Q: What does GGA-PBEsol give for Ge1 Sn3 Ta4 (space group P-43m) (remark: without LO-TO splitting)?
A: The maximum zone-center phonon frequency (no LO-TO splitting) is 245 1/cm.

Task: estimate the HSE result for Al1 Mg1 Sr1 Zn1 (space group F-43m) (at 1.5 GPa) (remark: without LO-TO splitting).
Answer: maximum zone-center phonon frequency (no LO-TO splitting) 228 1/cm

Q: What does SevenNet-l3i5 (machine-learned potential) give for Cd1 Cu2 Se4 Si1 (space group Pmn2_1) (+2% [010] uniaxial strain) (remark: without LO-TO splitting)?
A: The maximum zone-center phonon frequency (no LO-TO splitting) is 385 1/cm.

Q: What does HSE give for C3 Ga4 (space group R-3m) ((0001) plane strained biaxially by +1.6%) (remark: without LO-TO splitting)?
A: The maximum zone-center phonon frequency (no LO-TO splitting) is 708 1/cm.

Q: What does HSE give for F1 H2 Li3 (space group Immm) (remark: without LO-TO splitting)?
A: The maximum zone-center phonon frequency (no LO-TO splitting) is 1037 1/cm.

Task: estimate the GGA-PBEsol result for Ba3 Mo1 O6 (space group C2/m) (remark: without LO-TO splitting).
Answer: maximum zone-center phonon frequency (no LO-TO splitting) 747 1/cm

Measurements on unstrained Al1 Cu1 S2 (I-42d) find a highest zone-centre phonon of 446 cm⁻¹ (single crystal, 300 K, Raman scattering).
Task: estimate the GAM result for Al1 Cu1 S2 (space group P6_3/mmc) (uniaxially strained by +2.4% along [11-20], zero transverse strain) (remark: without LO-TO splitting).
Answer: maximum zone-center phonon frequency (no LO-TO splitting) 453 1/cm

As measured, unstrained Sb2SeTe2 (rhombohedral tetradymite-type, R-3m) has a highest zone-centre phonon of 168 cm⁻¹ (300 K, polarised micro-Raman).
Task: estimate the optPBE-vdW result for tetradymite-type Sb2SeTe2 ([1-100], [0001] shear strain component = +4.5%) (remark: without LO-TO splitting).
Answer: maximum zone-center phonon frequency (no LO-TO splitting) 173 1/cm

Q: What does N12 give for C1 Ni3 Pd1 (space group Pm-3m) (remark: without LO-TO splitting)?
A: The maximum zone-center phonon frequency (no LO-TO splitting) is 530 1/cm.

Task: estimate the HSE result for Ga2 Mn1 Pt3 (space group P-3m1) (remark: not the ground state; without LO-TO splitting).
Answer: maximum zone-center phonon frequency (no LO-TO splitting) 216 1/cm

In the lab, Be1 O1 (bromellite, P63mc) at ambient pressure shows a highest zone-centre phonon of 1097 cm⁻¹ (Raman).
Q: What does GGA-PBEsol give for Be1 O1 (space group F-43m) (at 8 GPa) (remark: without LO-TO splitting)?
A: The maximum zone-center phonon frequency (no LO-TO splitting) is 765 1/cm.

Q: What does PET-OMAD-S (machine-learned potential) give for Al5 As3 In1 P3 (space group P3m1) (remark: without LO-TO splitting)?
A: The maximum zone-center phonon frequency (no LO-TO splitting) is 445 1/cm.

Task: estimate the PET-OMat-S (machine-learned potential) result for Pt3Au6ZnHg2 (space group Cmm2) (-2% biaxial strain in the (100) plane) (remark: without LO-TO splitting).
Answer: maximum zone-center phonon frequency (no LO-TO splitting) 161 1/cm

Task: estimate the GGA-PBEsol result for Li1 Pt2 Ru1 (space group P4/mmm) (remark: without LO-TO splitting).
Answer: maximum zone-center phonon frequency (no LO-TO splitting) 406 1/cm

Task: estimate the HSE result for Ni2 Te1 Y2 (space group P-6m2) ((0001) plane strained biaxially by +2%) (remark: without LO-TO splitting).
Answer: maximum zone-center phonon frequency (no LO-TO splitting) 205 1/cm

Task: estimate the SevenNet-0+D3(BJ) (machine-learned potential) result for Cl4 Na1 O1 Sb1 (space group C2/m) (remark: without LO-TO splitting).
Answer: maximum zone-center phonon frequency (no LO-TO splitting) 761 1/cm

Task: estimate the PET-OMAD-S (machine-learned potential) result for Cs2K2Mg4SbAs3 (space group I4mm) (+0.75% biaxial strain in the (001) plane) (remark: without LO-TO splitting).
Answer: maximum zone-center phonon frequency (no LO-TO splitting) 297 1/cm

Task: estimate the GGA-PBEsol result for B11 TiAg ([100], [001] shear strain component = +3.6%) (remark: without LO-TO splitting).
Answer: maximum zone-center phonon frequency (no LO-TO splitting) 304 1/cm

Q: What does GGA-PBEsol give for Ti5 W2 Zn4 Zr1 (space group I4/mmm) (remark: without LO-TO splitting)?
A: The maximum zone-center phonon frequency (no LO-TO splitting) is 281 1/cm.

Task: estimate the PET-OMAD-S (machine-learned potential) result for C3 Ta2 Ti1 (space group I4/mmm) (remark: without LO-TO splitting).
Answer: maximum zone-center phonon frequency (no LO-TO splitting) 722 1/cm

Task: estimate the HSE result for FeB-type TiSi (space group Pnma) (remark: without LO-TO splitting).
Answer: maximum zone-center phonon frequency (no LO-TO splitting) 473 1/cm

Task: estimate the r²SCAN result for NiAgIn4 (space group P4/mmm) (at 6 GPa) (remark: without LO-TO splitting).
Answer: maximum zone-center phonon frequency (no LO-TO splitting) 215 1/cm

Task: estimate the r²SCAN+D3(BJ) result for Br1 Cl1 H2 K4 (space group P2/m) (at 6 GPa) (remark: without LO-TO splitting).
Answer: maximum zone-center phonon frequency (no LO-TO splitting) 871 1/cm

Task: estimate the PET-MAD-S 1.6 (machine-learned potential) result for Hf2ZrRh (space group P4/mmm) (remark: without LO-TO splitting).
Answer: maximum zone-center phonon frequency (no LO-TO splitting) 155 1/cm